{"formula": "CrTe₂", "sg": "Pa3̄, cubic", "case": "ferromagnetic order", "xc": "PBEsol", "atomic volume [Å3/atom]": 23}
{"formula": "CdS", "sg": "P6₃mc, hexagonal", "case": "[112̄0], [11̄00] shear strain component = +2.4%", "xc": "PBE", "hole conductivity effective mass (directional harmonic mean) [mₑ]": 0.329, "E_strained − E_unstrained [meV/atom]": 0.809, "τ_shear [GPa]": 0.407, "experimental value": "unstrained CdS (phase not stated): hole mass = 0.81 m_e (1.7 K, cyclotron resonance)"}
{"formula": "ordered AlSe₀.₅S₀.₅", "sg": "Pmn2₁, orthorhombic", "xc": "PBE", "total (electronic + ionic) dielectric constant": 9}
{"formula": "fluorite-type SiO₂", "xc": "HSE06@PBE", "calculated lowest direct bandgap [eV]": 3.676, "experimental value": "SiO2 (P42/mnm): optical gap = 8.75 eV (single crystal, 290 K, optical absorption threshold)"}